When CsF₆Ta (R-3, rhombohedral) is calculated with r²SCAN, the V/N is 18.1 A^3/atom.
When Lu4ReTe2 (I4/mcm) is calculated with r²SCAN+rVV10, the calculated density is 10.04 g/cm^3, the ΔE vs. competing phases is -10 meV/atom, the atomization energy per atom is 5.33 eV per atom and the DOS at the Fermi level is 0.42 per eV per atom.
We ran r²SCAN on ScZrN2 (I41/amd) and found that its total magnetic moment per atom is 0.00 μB/atom.
When F₆KMg₂Na (Amm2, orthorhombic) is calculated with r²SCAN, the ΔHf is -3.52 eV per atom.
We ran r²SCAN+rVV10 on MgAl2Te2Se2 (R-3m) and found that its conduction-band density of states effective mass is 1.50 m₀, its minimum directional electron effective mass is 0.27 m₀, its heaviest principal electron mass is 0.91 m₀, its CB to CB+1 separation ΔE at the CBM k-point is 0.27 eV, its DOS effective mass md* for holes is 6.29 m₀ and its lowest hole effective mass in any crystal direction is 1.45 m₀.
When HfKS₂ (R-3m, rhombohedral) is calculated with r²SCAN+rVV10, the total magnetic moment per atom is 0.00 μB/atom.
When CdS₄SiSn (I-4, tetragonal) is calculated with r²SCAN, of the electrons alone, at long wavelengths, the double refraction is 0.063 and the refractive index n is 2.852.
When BrCsI₃ (P-6m2, hexagonal) is calculated with r²SCAN+rVV10, the total magnetic moment per atom is 0.00 μB/atom.
When BaNbO₆Ta (Pc, monoclinic) is calculated with r²SCANh, the V/N is 13.8 A^3/atom.
We ran r²SCAN on CaH₆IrRb (P3m1, trigonal) and found that its max. k_t² is 0.2 %, its maximum longitudinal piezoelectric constant e33 is 0.08 C/m2, its maximum e31,f is 0.18 C/m2, its highest thin-film figure of merit for energy harvesting (e31,f²/ε) is 0.5 GPa, its piezoelectric d coefficient for hydrostatic loading is 2.5 pC/N and its lowest principal piezoelectric d coefficient (E ∥ polar axis) is 0.4 pC/N.
We ran the learned potential PET-MAD (on structures that it relaxed and DFT didn't) on AgInSe2 (R-3m) (ion: Ag, by: vacancy) and found that its Em for Ag vacancy migration (ML potential) is 0.36 eV.
In the lab, InSeI (I41/a) shows a volume of 36.45 Å³/atom (diffraction). We ran HSE06+D3 on InSeI (Pnma) and found that its V/N is 33.0 A^3/atom.